Simulation summary

According to PET-MAD-S 1.6 (machine-learned potential), SrInAlTe2Se2 (Pnc2) has a volume per atom of 32.3 Å3/atom.
At the GFN1-xTB (tight binding) level, Si5C3 (Amm2) (pressure: 8 GPa) shows a volume per atom of 12.5 Å3/atom.
At the PBEsol level, Cr2InB2 (Cmmm) (+4.5% [010] uniaxial strain) shows a volume per atom of 10.8 Å3/atom.
At the N12 level, CdSnPAs (I2_12_12_1) ((100) in-plane biaxial strain of +1%) shows a volume per atom of 26.5 Å3/atom.
At the r²SCAN+SOC level, WRu3 (Pm-3m) shows a volume per atom of 14.1 Å3/atom.
At the PBEsol level, SrCaO2 (P4/nmm) (2/2 SL) shows a volume per atom of 15.3 Å3/atom.
According to PBEsol, Ba2CuAuO4 (P4/mmm) ((100) in-plane biaxial strain of -2%) has a volume per atom of 16.0 Å3/atom.
According to HSE06, CdZnOS (P4/nmm) has a volume per atom of 17.0 Å3/atom.
At the PBEsol level, MgBeZnTe3 (P3m1) shows a volume per atom of 27.6 Å3/atom.
Measurements on NbPt3 (P21/m) find a volume of 15.35 Å³/atom (diffraction). According to r2SCAN, NbPt3 (Pm-3m) has a volume per atom of 15.7 Å3/atom.
According to r²SCAN+SOC, TaNb7Pt4 (I4mm) has a volume per atom of 17.2 Å3/atom.
According to r2SCAN, Ga4PAs2Sb (R3m) has a volume per atom of 23.6 Å3/atom.